When rock-salt RbI (Fm-3m) is calculated with DFT-HSE06, the computed lowest direct bandgap is 4.93 eV, the computed band gap with SOC is 4.59 eV and the computed min. direct gap (incl. SOC) is 4.59 eV. As measured, RbI (Fm-3m) has a band gap of 6.1 eV (rocksalt) and a band gap of 6.1 eV (rocksalt).

When Rh₆YZn₅ (Immm, No. 71) is calculated with DFT-r2SCAN, the interband ε_2 at 3 eV is 12 and the interband ε_2 at 5 eV is 8.2.

When NbVO4 (C2/c) is calculated with r2SCAN+U, the Weiss temperature θ_W is 9.5 K.

When Cu₂KNbS₄ (Ama2, No. 40) is calculated with DFT-HSE06, the computed lowest direct bandgap is 2.76 eV and the computed band gap with SOC is 2.73 eV.

When K3VS4 (Pnma) is calculated with r2SCAN+rVV10, the m_h* (∥ b) is 1.8 m_0, the hole effective mass along a is 2.0 m_0 and the hole effective mass along [001] is 4.4 m_0.

We ran DFT-r2SCAN on phosphorus oxynitride (Cc, No. 9) and found that its effective mass of holes normal to the (100) plane is 0.68 m_0, its m_h* (∥ b) is 2.7 m_0 and its hole effective mass along [001] is 4.5 m_0.

We ran DFT-r2SCAN on calcium thioaluminate (Fddd, No. 70) and found that its hole effective mass along [001] is 0.50 m_0, its m_h* (∥ b) is 1.6 m_0 and its hole effective mass along a is 2.3 m_0.

We ran r2SCAN+rVV10 shifted to the HSE06 gap on C₁₆H₁₄CdO₇ (P1̄, No. 2) and found that its n_∞ is 1.83, its high-frequency dielectric constant ε_∞ is 3.36, its n(589 nm) is 1.90, its optical birefringence (λ → ∞) is 0.335, its birefringence value (Δn) at λ = 589 nm is 0.421 and its Abbe number V_d is 16.

We ran DFT-r2SCAN on GeRu (Pm3̄m, No. 221) and found that its reflection dip wavelength λ_dip is 670 nm and its reflectance at the local minimum of the reflection spectrum is 44 %.

We ran r2SCAN+U on CuF₃Li (Cc, No. 9) and found that its V_zz(Li) is 0.068 ×10²¹ V/m², its quadrupole asymmetry parameter for lithium is 0.61, its modulus of the lithium nuclear quadrupole coupling e²Qq/h is 0.066 MHz, its highest zero-field quadrupole resonance frequency of the Li nuclei is 0.035 MHz, its V_zz(Cu) is -23.2 ×10²¹ V/m² and its quadrupole asymmetry parameter for copper is 0.59.

When Ag₂F₉MgRb₃ (P3̄m1, No. 164) is calculated with r2SCAN shifted to the HSE06 gap, the ordinary-ray index of refraction at a wavelength of 589 nm is 0.15 and the refractive index at 589 nm for light polarized along c is 0.28.

We ran DFT-r2SCAN on Al₅Ba₃SnSr₂ (P6̄m2, No. 187) and found that its density of electronic states at ε_F is 0.41 per eV per atom.

We ran DFT-r2SCAN on Pt₂Ti (Cmcm, No. 63) and found that its average interband contribution to Im(ε) in the 800–2500 nm range is 31.

We ran DFT-r2SCAN on AmO₄Pa (P4/mmm, No. 123) and found that its Am-site μ_spin magnitude (incl. SOC) is 5.24 μB.

When NbNi₂Zn (P4/mmm, No. 123) is calculated with DFT-r2SCAN, the modulus of the nickel nuclear quadrupole coupling e²Qq/h is 2.57 MHz, the highest zero-field quadrupole resonance frequency of the Ni nuclei is 1.28 MHz, the V_zz(Zn) is -0.22 ×10²¹ V/m², the quadrupole asymmetry parameter for zinc is 0.00, the modulus of the zinc nuclear quadrupole coupling e²Qq/h is 0.644 MHz and the highest zero-field quadrupole resonance frequency of the Zn nuclei is 0.193 MHz.

When SrMnTeO6 (P312) is calculated with r2SCAN+U, the basal-plane hole effective mass is 18 m_0 and the hole effective mass along [001] is 22 m_0.